Calculated properties

Ba2Bi2O5 (Ima2, No. 46); r2SCAN; theoretical band gap 1.73 eV
Mg6Pd8SbAs (P2/m, No. 10), -0.5% biaxial strain in the (001) plane; r2SCAN; theoretical band gap 0.00 eV
C3H5NTe2 (P-1, No. 2), at 1 GPa; HSE06+D3; theoretical band gap 2.66 eV
W3Co2Al3 (P-62m, No. 189), -1.2% biaxial strain in the (11-20) plane; HSE06; theoretical band gap 0.00 eV
Nb3Mn5Co3Al (P3m1, No. 156); HSEsol; theoretical band gap 0.00 eV
Au5Zn3 (P4/mmm, No. 123), +1% biaxial strain in the (001) plane; HSE03+SOC; theoretical band gap 0.00 eV
InTe (Fm-3m), at 1.5 GPa; HSE06; theoretical band gap 0.00 eV [measured: InTe (tetragonal TlSe-type, I4/mcm) at ambient pressure: band gap 0.4 eV (77 K, scanning tunnelling spectroscopy)]
KSbSeTe (R3m, No. 160); HSE06; theoretical band gap 1.30 eV